Simulation summary

- WGe2SiO8 (space group Immm): AM05 density of states N(E) averaged over approximately EF ± 0.4 eV 0.238 states/eV per atom
- W2GeSi3 (space group Pm), -3% uniaxial strain along [001]: RPBE density of states N(E) averaged over approximately EF ± 0.4 eV 0.152 states/eV per atom
- orthorhombic HfWTi2O8 (space group Cmmm, #65): r2SCAN density of states N(E) averaged over approximately EF ± 0.4 eV 0.314 states/eV per atom, spin polarization near the Fermi level 71.91 %, max. atomic spin moment ms 0.591 μ_B
- trigonal VSTe (space group P3m1, #156): r²SCAN+rVV10 density of states N(E) averaged over approximately EF ± 0.4 eV 0.634 states/eV per atom, spin polarization near the Fermi level 74.57 %, max. atomic spin moment ms 1.448 μ_B
- orthorhombic Nb2WMoSe8 (space group Pmm2, #25), under biaxial strain of +1% in the (010) plane: r2SCAN density of states N(E) averaged over approximately EF ± 0.4 eV 0.484 states/eV per atom
- monoclinic Pt5Te4 (space group P21/c, #14): optB88-vdW density of states N(E) averaged over approximately EF ± 0.4 eV 0.370 states/eV per atom
- modified-fluorite RuO2: PBEsol density of states N(E) averaged over approximately EF ± 0.4 eV 0.541 states/eV per atom, Voigt–Reuss–Hill shear modulus 162.2 GPa, Young's modulus (Voigt–Reuss–Hill average) 415.2 GPa, second-order elastic constant C11 505.2 GPa, second-order elastic constant C12 218.1 GPa, second-order elastic constant C44 176.1 GPa [experiment: C44 144 GPa (Brillouin scattering)]
- trigonal NbW3SSe7 (space group P3m1, #156), ε = +2% along [1-100], all other strain components zero: GFN1-xTB (tight binding) density of states N(E) averaged over approximately EF ± 0.4 eV 0.289 states/eV per atom, E_strained − E_unstrained 3.441 meV per atom, σ (uniaxial, tension positive) 2.932 GPa